Simulation summary

| formula | space group | method | average volume per atom [A^3/atom] | lab value |
|---|---|---|---|---|
| rammelsbergite (nickel diarsenide) | Pnnm, no. 58 | PET-OMat-S (machine-learned potential) | 16.6 | volume 16.29 Å³/atom (diffraction) |
| orthorhombic Sc4CS3 | Cmmm, no. 65 | SG4 | 16.0 | - |
| orthorhombic Ti4Hf2Ir4Co2Al3Ga | Fmm2, no. 42 | DFT-r2SCAN | 14.8 | - |
| monoclinic InGa4AsSb4 | Cm, no. 8 | PET-MAD-S 1.6 (machine-learned potential) | 28.7 | - |
| orthorhombic AgCu3 | Imma, no. 74 | PET-OMat-S (machine-learned potential) | 13.3 | - |
| Yb2Pd5Pt | I4/mmm | PET-OMat-S (machine-learned potential) | 17.1 | - |
| monoclinic Zr2TiPt2Ni | P21/m, no. 11 | DFT-PBEsol | 17.0 | - |
| K2AgAuSeS | Cm | DFT (LDA) | 24.3 | - |